Calculated properties

Q: What does r2SCAN give for monoclinic V5Se2S2 in C2/m, No. 12?
A: The average volume per atom is 14.9 Å^3/atom.

Task: estimate the PET-OMat-S (machine-learned potential) result for orthorhombic SnHf2O in Fdd2, No. 43 (under an applied pressure of 8 GPa).
Answer: average volume per atom 17.2 Å^3/atom

Q: What does HSEsol give for Sc4RuIr in I422 (at 4 GPa)?
A: The average volume per atom is 18.9 Å^3/atom.

Q: What does PBEsol give for rhombohedral In7As3Bi4 in R3m, No. 160?
A: The average volume per atom is 33.5 Å^3/atom.

Task: estimate the r²SCAN+rVV10 result for triclinic Pb5SiO8 in P-1, No. 2.
Answer: average volume per atom 15.4 Å^3/atom

Task: estimate the r2SCAN result for monoclinic Sr5N2Se2 in C2/m, No. 12 (biaxial ε_∥ = +1.5%, (001) plane).
Answer: average volume per atom 27.1 Å^3/atom

Experimentally, unstrained TaSe2 (P63/mmc) has a volume of 21.58 Å³/atom (diffraction).
Task: estimate the rVV10 result for 6R-tantalum diselenide in R3m, No. 160 (biaxial ε_∥ = -0.5%, (0001) plane).
Answer: average volume per atom 22.5 Å^3/atom

Q: What does HSE06 give for tetragonal SrBaCl4 in P4/mmm, No. 123 (biaxial ε_∥ = +1.6%, (110) plane)?
A: The average volume per atom is 31.6 Å^3/atom.

In the lab, AgGaS2 (I-42d) shows a volume of 21.30 Å³/atom (diffraction).
Task: estimate the WC result for trigonal silver thiogallate in P3m1, No. 156.
Answer: average volume per atom 18.5 Å^3/atom

Q: What does r2SCAN give for KLiVF6 in P312?
A: The average volume per atom is 13.0 Å^3/atom.

Task: estimate the r2SCAN result for LaCoGa5 in P4/mmm.
Answer: average volume per atom 18.5 Å^3/atom

Q: What does PBEsol give for rhombohedral Al3Ga2P5 in R3m, No. 160 ([11-20] axis strained uniaxially by +1.2%)?
A: The average volume per atom is 20.4 Å^3/atom.

Task: estimate the GAM result for orthorhombic Si13C in Imm2, No. 44 (under an applied pressure of 20 GPa).
Answer: average volume per atom 15.8 Å^3/atom

Task: estimate the r2SCAN result for rhombohedral Rh3Zr2Y2 in R-3m, No. 166.
Answer: average volume per atom 21.3 Å^3/atom

Q: What does SevenNet-l3i5 (machine-learned potential) give for HfPd7 in Fm-3m (at 3 GPa)?
A: The average volume per atom is 15.6 Å^3/atom.

Task: estimate the PET-OMAD-S+D3(BJ) (machine-learned potential) result for monoclinic AlGa2In3P6 in Pm, No. 6 (under an applied pressure of 3 GPa).
Answer: average volume per atom 21.3 Å^3/atom

Task: estimate the PBEsol result for monoclinic Ti6ZrC2N5 in Cm, No. 8 ([010] axis strained uniaxially by -2%).
Answer: average volume per atom 9.8 Å^3/atom

Q: What does PBEsol give for TbMnSb2 in P4/nmm (+1.2% biaxial strain in the (001) plane)?
A: The average volume per atom is 22.6 Å^3/atom.

Q: What does HSE06 give for cubic Ag3LaO4 in Pm-3n, No. 223?
A: The average volume per atom is 14.3 Å^3/atom.

Q: What does PBEsol give for trigonal Al5Ga3N7P in P3m1, No. 156?
A: The average volume per atom is 11.7 Å^3/atom.

Task: estimate the SG4 result for monoclinic ZnMg5Be2S8 in C2, No. 5.
Answer: average volume per atom 19.6 Å^3/atom

Task: estimate the r2SCAN result for Ir2Pt7 in P-31m.
Answer: average volume per atom 15.0 Å^3/atom

Task: estimate the PET-OMat-S+D3(BJ) (machine-learned potential) result for cubic PdRb2H6 in Fm-3m, No. 225 (biaxial ε_∥ = +1%, (001) plane).
Answer: average volume per atom 16.7 Å^3/atom

Q: What does MACE-MPA-0 (machine-learned potential) give for tetragonal CoOs4Hf5 in P4/mmm, No. 123?
A: The average volume per atom is 16.9 Å^3/atom.